DFT results

When ScGaAl2N4 (#160) (+0.75% biaxial strain in the (0001) plane) is calculated with PET-OMAD-S+D3(BJ) (machine-learned potential), the volume is 12 Å³/atom.

We ran PET-OMat-S (machine-learned potential) on rock-salt AlP (Fm-3m) and found that its volume is 16 Å³/atom.

We ran DFT-r2SCAN on ordered Mg0.5Zn0.5Se (#156) (at 4.5 GPa) and found that its volume is 23 Å³/atom.

We ran WC on HfTiNbZn (#99) and found that its volume is 17 Å³/atom.

When K2AuBr2Cl2 (#65) (-0.5% biaxial strain in the (001) plane) is calculated with PET-OMAD-S (machine-learned potential), the volume is 30 Å³/atom.

We ran SCAN on ordered Mg0.5Zn0.5O (#156) (+1% biaxial strain in the (0001) plane) and found that its volume is 12 Å³/atom.

Experimentally, MgAs4 (P41212) has a volume of 22.91 Å³/atom (diffraction). We ran PBEsol+D3 on MgAs4 (#14) and found that its volume is 23 Å³/atom.

When HfTiNbGa (P4mm) is calculated with DFT-r2SCAN, the volume is 18 Å³/atom.

We ran DFT-r2SCAN on AlB2P2As (#44) (at 5 GPa) and found that its volume is 14 Å³/atom.

We ran DFT-r2SCAN on TiRu3 (#194) and found that its volume is 14 Å³/atom.

When ZnTlAlSe3Te (#1) (-1.5% biaxial strain in the (001) plane) is calculated with DFT-PBEsol, the volume is 27 Å³/atom.

We ran rMS-RPBEl on NaRhBr6 (#148) and found that its volume is 32 Å³/atom.

In the lab, ZrCu2Zn (Fm-3m) shows a volume of 14.75 Å³/atom (diffraction). When ZrCu2Zn (#225) is calculated with PET-OMAD-S (machine-learned potential), the volume is 14 Å³/atom.

We ran DFT-r2SCAN on CdHgSSe (#160) and found that its volume is 27 Å³/atom.

We ran rVV10 on Hf2Zr3Zn (#123) and found that its volume is 22 Å³/atom.

When La2NiZn (#38) (at 4.5 GPa) is calculated with DFT-PBEsol, the volume is 22 Å³/atom.